Calculations on a Sb atom occupying a Sn lattice site (Sb(Sn)) in cubic Pt7 Sn1 (Fm-3m) (1 of 4 replaced) with r²SCAN+SOC yield a D(E) averaged from about 0.4 eV below to about 0.4 eV above EF of 0.898 states/eV per atom.
With MS0, we obtain for TiNb3C2N2 (I4/mmm) a D(E) averaged from about 0.4 eV below to about 0.4 eV above EF of 0.397 states/eV per atom.
With BEEF-vdW, we obtain for a neutral Zn vacancy in Sc4PdZnAl2 (R-3m) (32-atom cell) a D(E) averaged from about 0.4 eV below to about 0.4 eV above EF of 0.763 states/eV per atom.
With r2SCAN meta-GGA, we obtain for a neutral Ga vacancy in YPt9Ga2 (P4/mmm) (24-atom cell) a D(E) averaged from about 0.4 eV below to about 0.4 eV above EF of 0.665 states/eV per atom.
Calculations on cubic Co2 Ge1 Mn1 (Fm-3m) with r²SCAN+rVV10 yield a D(E) averaged from about 0.4 eV below to about 0.4 eV above EF of 0.385 states/eV per atom, a spin polarization ratio near the Fermi energy of 57.02 % and a largest on-site spin moment of 3.239 μB. Measurements on it find an ordered moment of 3.25 μB (for Mn, XMCD).
Calculations on a Sc atom occupying a Co lattice site (Sc(Co)) in D019 MoCo3 (P63/mmc) (1 of 18 replaced) with DFT (PBEsol) yield a D(E) averaged from about 0.4 eV below to about 0.4 eV above EF of 1.007 states/eV per atom, a net spin magnetisation per cell of 0.001 μB and a largest on-site spin moment of 0.000 μB.
Calculations on tetragonal B2 Mg2 Rh5 Zn1 (P4/mbm) with HISS yield a D(E) averaged from about 0.4 eV below to about 0.4 eV above EF of 0.242 states/eV per atom.
Calculations on monoclinic Cu8 Pt2 Rh1 (C2/m) with r2SCAN meta-GGA yield a D(E) averaged from about 0.4 eV below to about 0.4 eV above EF of 0.505 states/eV per atom.